DFT results

Formula	Symmetry	Case	Theory	Remark	Result	experiment
MoSe4W	Pmma, #51	+2% (100) biaxial strain	PBE+D3(BJ)	without LO-TO splitting	highest optical phonon frequency at Γ 332 cm^-1	-
AlO4Ta	Cmc2_1, #36	+0.75% (001) biaxial strain	PBEsol	doubtful	conduction-band effective mass 2.19 m₀	-
CuBiOCl2	Cmcm	-	r2SCAN+D3(BJ)	-	mass per unit volume 6.394 g/cm3; average nearest-neighbour interatomic distance 2.330 Å; unit-cell edge length a 3.561 Å; unit-cell edge length b 12.19 Å; lattice parameter c 8.603 Å; mean bond length between the O site and its 2 nearest neighbours 2.181 Å	-
WMo3Se2Te6	P3m1	-2.4% biaxial strain in the (0001) plane	r2SCAN+rVV10	-	cell volume per atom 23.5 Å3/atom	-
Cd3Mg3S8Zn2	Pm, #6	-	PBEsol	-	hole effective mass (harmonic mean over directions) 0.495 m₀	-
H2CoO2	P-3m1	-	HSEsol	-	magnetic moment 0.60 Bohr magnetons per atom	-
N8PbSi5	Pm, #6	-	HSE06@PBE	-	computed direct gap E_g,dir 3.019 eV	-
MoN2Ta	P3m1, #156	+1% uniaxial deformation along [0001]	r2SCAN	-	cell volume per atom 10.5 Å3/atom	-
Rb2Sn2O5	P4/mmm	+2.4% uniaxial strain along [100]	LAK	-	average DOS within approximately ±0.2 eV of the Fermi level 0.048 states/eV per atom	-
GaIn3O6	R3, #146	-	PBEsol	-	cell volume per atom 11.9 Å3/atom	-
AlIn2N3	P-3m1, #164	-	PBE0@PBE	-	computed direct gap E_g,dir 2.584 eV	-
MoSiC2	P63mc	-1% uniaxial strain along [0001]	PBEsol	-	unit-cell edge length a 3.097 Å; lattice parameter c 11.01 Å; mass per unit volume 5.375 g/cm3; average nearest-neighbour interatomic distance 1.924 Å; shortest bond length from C to its first coordination sphere 1.874 Å; maximum first-shell bond length around carbon 2.083 Å	-
MoNi8V3	C2/m, #12	+1.2% shear, axes [001] and [010]	PBEsol	-	average DOS within approximately ±0.4 eV of the Fermi level 0.805 states/eV per atom; total energy per atom referenced to zero strain 0.733 meV atom⁻¹; shearing stress 1.762 GPa	-
Fe3PtPd4	P4/mmm	on the lattice of Fe3PtNi4	PBEsol	-	magnetic moment 1.23 Bohr magnetons per atom	-
Mn2O6SnTi	R3, #146	-	PBE	-	magnetic moment 0.00 Bohr magnetons per atom	-
Ge2TiV	Pmm2, #25	-	PBE	-	computed electronic band gap 0.00 eV	-
C2Na2Pd	P-3m1, #164	-	r2SCAN	-	cell volume per atom 17.9 Å3/atom	-
HgPbS2	R3m, #160	-	optB88-vdW	-	computed direct gap E_g,dir 0.846 eV	-
cubic I6Rb2Sn	-	-	SevenNet-l3i5+D3(BJ) (machine-learned potential)	-	cell volume per atom 41.8 Å3/atom	volume 43.36 Å³/atom (diffraction)
Li2NbTaO6	R3	-	MACE-MPA-0+D3(BJ) (machine-learned potential)	-	cell volume per atom 11.2 Å3/atom	-
Si4Ti2VZr	Pmmm, #47	-	revTPSS	-	cell volume per atom 14.6 Å3/atom	-
O4TaY	P-4m2, #115	under 4.5 GPa	HSE06@PBE	-	computed direct gap E_g,dir 4.822 eV	O4TaY (C2/c) at ambient pressure: band gap 5.0 eV (transmittance)
CoFe5Si5	C2/m, #12	-	PBE	-	formation energy -0.39 eV per atom	-
Hg3MgS6Zn2	P3m1, #156	-1.5% uniaxial deformation along [0001]	PBE	-	total energy per atom referenced to zero strain 1.430 meV atom⁻¹; uniaxial stress σ (positive in tension) -1.181 GPa	-
Al2Au3Cu2Pd2	P3m1, #156	[0001] axis strained by +1.5%, remaining dimensions unchanged	SevenNet-0 (machine-learned potential)	-	total energy per atom referenced to zero strain 1.709 meV atom⁻¹; uniaxial stress σ (positive in tension) 2.328 GPa	-
Ge3Si3Ta10	Fmm2, #42	+2% uniaxial deformation along [001]	PBE	-	average DOS within approximately ±0.4 eV of the Fermi level 0.505 states/eV per atom; total energy per atom referenced to zero strain 5.989 meV atom⁻¹; uniaxial stress σ (positive in tension) 5.904 GPa	-
CoWP	Pnma	-	PET-OMat-S (machine-learned potential)	-	cell volume per atom 12.2 Å3/atom	-
GeHfO4	P-4m2, #115	-	MACE-MPA-0+D3(BJ) (machine-learned potential)	-	formation energy -2.61 eV per atom	-
O4SiSn	I4_1md, #109	-	PBE	-	conduction-band effective mass 0.27 m₀	-
anatase HfO2	I41/amd	at 9 GPa	r2SCAN	doubtful	enthalpy referenced to the fluorite-type polymorph 118.0 meV atom⁻¹	-
HfTi2VO8	Pmmm	-	PBE	-	average DOS within approximately ±0.4 eV of the Fermi level 0.218 states/eV per atom; spin polarisation of the electronic states near the Fermi level 95.88 %; maximum site-projected spin moment 1.139 Bohr magnetons	-
cubic O3PbTi	Pm-3m, #221	optimization started from an orthorhombic Pmmm cell	HSEsol	-	computed electronic band gap 2.65 eV	-